DFT results

Q: What does DFT (r2SCAN) give for ScCuZnP2 (P3m1)?
A: The atomic volume is 16 Å3/atom.

As measured, Au3Yb7 (P63mc) has a volume of 30.34 Å³/atom (diffraction).
Task: estimate the DFT (r2SCAN) result for Au3Yb7 (P63mc, hexagonal).
Answer: atomic volume 28 Å3/atom

Experimentally, Sb2S3 (Pnma) has a volume of 24.38 Å³/atom (293 K, diffraction).
Task: estimate the r2SCAN+rVV10 result for Sb2S3 (P21/m, monoclinic).
Answer: atomic volume 25 Å3/atom

Q: What does DFT (r2SCAN) give for ZrTaNi6 (P-6m2)?
A: The atomic volume is 12 Å3/atom.

Q: What does DFT (r2SCAN) give for Pt5CeSi (P4/mmm, tetragonal)?
A: The atomic volume is 17 Å3/atom.

In experiments on Ga2O3 (C2/m), the volume is 10.44 Å³/atom (273 K, diffraction).
Task: estimate the DFT (r2SCAN) result for Ga2O3 (Cc).
Answer: atomic volume 10 Å3/atom

Q: What does r2SCAN+rVV10 give for BaHSI (R3m, rhombohedral)?
A: The atomic volume is 33 Å3/atom.

Q: What does r2SCAN+D4 give for HTeO2F (P212121, orthorhombic)?
A: The atomic volume is 13 Å3/atom.

Q: What does optB86b-vdW give for WI2F6 (C2/m, monoclinic)?
A: The atomic volume is 23 Å3/atom.

Task: estimate the DFT (r2SCAN) result for ordered Na0.5Li0.5AlTe2 (I-4, tetragonal).
Answer: atomic volume 32 Å3/atom

Q: What does BEEF-vdW give for ordered Sr1.5Ca1.5C3S (P21, monoclinic)?
A: The atomic volume is 20 Å3/atom.

Q: What does DFT (r2SCAN) give for SnIr4B2 (I4/mcm, tetragonal)?
A: The atomic volume is 14 Å3/atom.